Calculated properties

Compound & Space group & System & Functional & Remark & Result & lab value \\
\hline
LuFe₂ & P6₃/mmc, No. 194 & - & DFT-PBEsol & - & density of states N(E) averaged over approximately EF ± 0.4 eV 1.024 states/eV per atom; spin polarisation in the vicinity of the Fermi level -2.06 %; largest local magnetic moment (spin contribution) 1.595 μ_B & LuFe2 (Fd-3m): ordered moment 1.7 μB (for Fe, by neutron diffraction) \\
PdBiTe & P213 & neutral H interstitial, 24-atom cell, from the pure elements & r2SCAN+rVV10 & doubtful: it includes the strain energy of another functional's geometry & formation energy 0.55 eV & - \\